Computed values

When beryllium telluride (P42/mnm, tetragonal) is calculated with RS-DDH, the computed VBM–CBM gap is 2.80 eV. In the lab, BeTe (zinc blende, F-43m) shows a band gap of 2.8 eV (300 K, indirect, optical reflection).
When Nb2Ni (I4/mcm, tetragonal) (+2.4% (100) biaxial strain) is calculated with r2SCAN, the atomic volume is 15.9 Å³ per atom.
When TiCr2 (Fd-3m, cubic) is calculated with MS2, the near-Fermi-level density of states (DOS, window half-width ≈ 0.2 eV) is 0.520 states/eV per atom.
When chalcopyrite CuTlTe2 (-1% (001) biaxial strain) is calculated with r²SCAN+SOC, the near-Fermi-level density of states (DOS, window half-width ≈ 0.2 eV) is 0.082 states/eV per atom, the strain energy Es is 1.094 meV/atom and the ⟨σ∥⟩ (tension positive) is -0.542 GPa.
We ran LDA on ScGe2NbO8 (I-4m2) (on the lattice of YGe2NbO8) and found that its computed VBM–CBM gap is 2.88 eV.
When ScHfZr2 (P4/mmm) is calculated with PET-OMat-S (machine-learned potential), the elastic modulus C44 is 42.83 GPa, the Voigt-Reuss-Hill Poisson ratio ν_VRH is 0.311, the polycrystalline longitudinal elastic wave velocity vl is 4.080 km s⁻¹, the S-wave velocity of the polycrystalline material is 2.137 km s⁻¹ and the θD from elastic constants is 250.0 K.
When Al3GaO6 (Cm) is calculated with HSE06, the computed VBM–CBM gap is 5.82 eV. Measurements on Al3GaO6 (alloy, R-3c) find a band gap of 7.88 eV (film, XPS energy-loss onset).
When Ga3AlPAs3 (R3m, rhombohedral) (+1.2% (11-20) biaxial strain) is calculated with r²SCAN+rVV10, the strain energy Es is 3.356 meV/atom and the ⟨σ∥⟩ (tension positive) is 2.012 GPa.
When As2Ga2AlSb5 (R3m) is calculated with PBEsol, the atomic volume is 30.6 Å³ per atom.
When LaSeO3H (P21/m, monoclinic) is calculated with SevenNet-l3i5+D3(BJ) (machine-learned potential) (remark: without LO-TO splitting), the ω_max(Γ) is 1397 cm-1.
We ran r2SCAN on Ba2PtCu (R3m, rhombohedral) and found that its a-axis lattice constant is 4.502 Å, its c is 25.22 Å, its mass per unit volume is 6.001 g/cc and its ⟨dNN⟩ is 2.941 Å.
When ordered Mg0.75Cd0.25O (P-6m2, hexagonal) is calculated with PBEsol (remark: without LO-TO splitting), the ω_max(Γ) is 576 cm-1.